Simulation summary

PET-OMAD-S (machine-learned potential) run on rock-salt LaS finished: volume = 24.7 Å³ per atom [lab value: volume 24.24 Å³/atom (diffraction)]